Simulation summary

Compound & Space group & Functional & Remark & Result & experimental value \\
\hline
Ba3(PO4)2 & R-3m & r²SCAN & - & calculated least direct gap 5.97 eV & - \\
LuMoO₄ & P1̄, triclinic & HSE & - & calculated least direct gap 2.04 eV & - \\
ordered ZnSe₀.₇₅S₀.₂₅ & P4̄3m, cubic & HSE & - & calculated least direct gap 2.59 eV; calculated band gap with spin-orbit coupling 2.47 eV & - \\
Ag2HgSnTeSe3 & Cm & HSE & - & calculated least direct gap 0.19 eV & - \\
ZnBeTe₂ & P4̄m2, tetragonal & r2SCANh & - & calculated least direct gap 2.95 eV; calculated band gap with spin-orbit coupling 2.29 eV; density 5.37 g/cm³; energy above competing phases 21 meV/atom & - \\
MgTiN₂ & R3̄m, rhombohedral & HSE & - & calculated least direct gap 2.59 eV; density 4.30 g/cm³; energy above competing phases -122 meV/atom & - \\
As₂Se₃ & C2/m, monoclinic & HSE & - & calculated least direct gap 1.14 eV; calculated band gap with spin-orbit coupling 1.03 eV & As2Se3 (phase not stated): smallest direct gap = 2.0 eV (single crystal, 300 K, optical absorption), optical gap = 1.78 eV (single crystal, 298 K, photon energy where absorption coefficient is 100 cm-1) \\
Cu₄FeGe₂S₇ & C2, monoclinic & HSE & - & calculated least direct gap 1.85 eV & - \\
DyGaO3 & Pnma & HSE & 4f levels left out & calculated least direct gap 5.74 eV; calculated band gap with spin-orbit coupling 5.72 eV & - \\
AsPO5 & P212121 & HSE & - & calculated least direct gap 4.70 eV; calculated band gap with spin-orbit coupling 4.69 eV & - \\
MgBe₂Se₃ & Cc, monoclinic & HSE & - & calculated least direct gap 3.84 eV; calculated band gap with spin-orbit coupling 3.40 eV; density 3.90 g/cm³; energy above competing phases 52 meV/atom & - \\
ordered InAs₀.₂₅P₀.₇₅ & I4̄2m, tetragonal & r²SCAN & - & calculated least direct gap 0.77 eV & - \\
In2HfF6 & P-3m1 & HSE06+D3 & - & calculated least direct gap 2.87 eV; density 4.57 g/cm³; energy above competing phases 63 meV/atom & - \\
ordered Hf₀.₅Zr₀.₅O₂ & P1̄, triclinic & HSE & - & calculated least direct gap 5.44 eV & - \\
behierite (TaBO₄) & - & HSE & - & calculated least direct gap 5.29 eV & - \\
In₂Se₅ & C2/c, monoclinic & HSE06+D3 & - & calculated least direct gap 1.90 eV; calculated band gap with spin-orbit coupling 1.87 eV; density 5.68 g/cm³; energy above competing phases 16 meV/atom & - \\
spinel MgRh₂O₄ & - & HSE & - & calculated least direct gap 3.10 eV & - \\
thortveitite-type Cd₂V₂O₇ & - & HSE & - & calculated least direct gap 4.35 eV; density 4.67 g/cm³; energy above competing phases -43 meV/atom & - \\
ordered Mg₀.₂₅Hg₀.₇₅Se & P4̄3m, cubic & HSE & - & calculated least direct gap 0.76 eV & - \\
Ta₂Mo₂O₁₁ & R3̄m, rhombohedral & HSE & - & calculated least direct gap 4.06 eV & - \\
Th2N2Te & I4/mmm & r2SCANh & - & calculated least direct gap 2.56 eV; calculated band gap with spin-orbit coupling 2.19 eV; density 9.30 g/cm³; energy above competing phases -376 meV/atom & density = 9.44 g/cm³ (U2N2Sb type, X-ray density, X-ray diffraction) \\
YInS₃ & Pnma, orthorhombic & r²SCAN & - & calculated least direct gap 2.13 eV & - \\
Mg4Te3Se & P-4m2 & HSE & - & calculated least direct gap 3.03 eV; calculated band gap with spin-orbit coupling 2.75 eV; density 3.65 g/cm³; energy above competing phases 15 meV/atom & - \\
Li₂CdGeTe₄ & I4̄2m, tetragonal & HSE & - & calculated least direct gap 1.61 eV; calculated band gap with spin-orbit coupling 1.27 eV; density 4.74 g/cm³; energy above competing phases 5 meV/atom & - \\
spinel CdGa2O4 & Fd-3m & HSE & - & calculated least direct gap 3.50 eV & band gap = 3.5 eV (powder, diffuse reflectance) \\
Ho₆WO₁₂ & R3̄, rhombohedral & HSE & 4f levels left out & calculated least direct gap 4.55 eV; calculated band gap with spin-orbit coupling 4.37 eV & - \\
garnet-type La₃Sc₂Ga₃O₁₂ & - & HSE & - & calculated least direct gap 5.04 eV; calculated band gap with spin-orbit coupling 5.01 eV; density 5.68 g/cm³; energy above competing phases -46 meV/atom & - \\
orthorhombic BeSiN₂ & Pna2₁, orthorhombic & HSE & - & calculated least direct gap 6.68 eV & - \\
LaInS₃ & Pnma, orthorhombic & HSE & - & calculated least direct gap 2.02 eV; calculated band gap with spin-orbit coupling 1.80 eV & - \\
MgHfO₃ & R3c, rhombohedral & HSE & - & calculated least direct gap 6.98 eV & - \\
BaPbCl2F2 & P4/nmm & HSE & - & calculated least direct gap 5.49 eV & - \\
Ba₄TiO₆ & R3̄c, rhombohedral & HSE & - & calculated least direct gap 4.16 eV & - \\